TiAl2 in I41/amd, (001) surface, 6.0 Å film by LDA -> work function 4.5 eV
titanium vanadium nitride (Ti2VN3) in I4/mmm, #139, (001) face, 6.3 Å film by r2SCAN -> work function 2.9 eV
TiSTe in P3m1, #156, two-dimensional crystal, 1 layer by PBE+D3(BJ) (remark: doubtful) -> work function 5.1 eV
TiWGe2Si2 in F222, #22, (110) face, 4.1 Å film by r2SCAN+D3(BJ)-ATM -> work function 4.2 eV
RuCuAl4 intermetallic in R-3m, #166, (11-20) face, 4.1 Å film by PBEsol -> work function 4.4 eV
hcp Cd in P63/mmc, (0001) surface, 13.2 Å film by PBEsol -> work function 4.0 eV [measured: Cd (P63/mmc): work function = 4.1 eV (value at 0 K)]
Fe2PtNi intermetallic in Pmmm, #47, (110) face, 4.2 Å film by PBEsol -> work function 5.0 eV
Au3Li intermetallic in Pm-3m, #221, (111) face, 9.2 Å film by PBE -> work function 4.3 eV
CaF2-type CoSi2, (111) face, 6.1 Å film by PBE -> work function 5.1 eV [measured: CoSi2 (Fm-3m): work function = 4.77 eV (photoemission in ultrahigh vacuum)]
WTaSi4 in Cmmm, (100) surface, 4.6 Å film by PBEsol -> work function 4.5 eV
PtPdGeSi in Pmn21, #31, (100) face, 7.2 Å film by PBE -> work function 4.7 eV
WGeSi in I4mm, #107, (110) face, 6.9 Å film by PBE -> work function 4.3 eV